Computed values

## Ga2AlSbAs2 in Cm, no. 8
PET-OMAD-S (machine-learned potential) results
VRH shear modulus G: 33.81 GPa
Hill Young's modulus EH: 85.18 GPa
maximum zone-centre vibrational frequency of the computational cell: 339.8 cm-1
E_mix (ref. Ga2AlSb3 and Ga2AlAs3, both Cm): 12.44 meV per atom

## SiC2O6 in C222, no. 21
MACE-MPA-0 (machine-learned potential) results
remark: doubtful: the cell and its end members may not have kept one structure
E_mix (ref. SiO2 and CO2, both P6222): -34.90 meV per atom

## rubidium calcium hydride (Rb2CaH4) in I4/mmm, no. 139, (001) facet, 7.3 Å film
PBEsol results
electron affinity (EA): 0.99 eV

## cesium iron arsenide (CsFe2As2) in I4/mmm, no. 139, (101) facet, 7.2 Å film
PBEsol results
work function φ: 3.57 eV
expt.: CsFe2As2 (122-type iron arsenide, I4/mmm): work function = 1.3 eV ((001) face, photoemission spectroscopy)

## orthorhombic palladium disulfide in Pbca, no. 61, nanosheet, 4 layers
rVV10 results
energy of cleavage: 0.52 J m⁻²

## Au (gold), (110) slab, about 13 Å thick, with Pt for the outermost Au
PBEsol results
work function φ: 5.26 eV

## hcp elemental silver in P6_3/mmc, no. 194
PBE results
electronic DOS in a window of about ±0.2 eV centered on the Fermi energy: 0.295 states/eV per atom

## Ti3Ta3Ru4Cu2 intermetallic in P-3m1, no. 164, neutral v(Ti) defect (8-fold site), 36-atom cell
r2SCAN results
electronic DOS in a window of about ±0.4 eV centered on the Fermi energy: 0.485 states/eV per atom

## Si3C2Ge in Imm2, no. 44
SevenNet-l3i5 (machine-learned potential) results
ΔEf: 0.08 eV atom⁻¹

## InGaN2 in P3m1, neutral In vacancy (site 1 of 3), 36-atom cell
HSE06+D3(BJ) results
net spin magnetic moment per cell: 3 μB
max. atomic spin moment ms: 0.574 μB

## cobalt nickel silicide (CoNiSi4) in R-3m, no. 166
LDA results
electronic DOS in a window of about ±0.4 eV centered on the Fermi energy: 0.196 states/eV per atom

## Hf (hafnium) in Fm-3m, no. 225, neutral H(i) defect, 27-atom cell
PBEsol results
displacement d_max of the most displaced host atom: 0.028 Å

## In2AsP(11-20) slab in P3m1, no. 156, 4.2 Å film
r2SCAN+rVV10 results
ionization potential: 5.68 eV

## RuCoGaAl intermetallic in P4mm, no. 99, (110) facet, 6.3 Å film
SevenNet-0 (machine-learned potential) results
specific surface energy: 1.94 J m⁻²

## Zr2Ag intermetallic in I4/mmm, no. 139, (001) facet, 17.9 Å film
PW91 results
electronic DOS in a window of about ±0.2 eV centered on the Fermi energy: 1.036 states/eV per atom

## wurtzite GaN in P63mc, O substituting for N, 1 in 18
PBEsol results
cell parameter a: 3.192 Å
lattice constant c: 5.211 Å
doped-site bond distance d_avg, averaged over the 4 nearest neighbours: 2.024 Å
volume change per atom: 1.221 %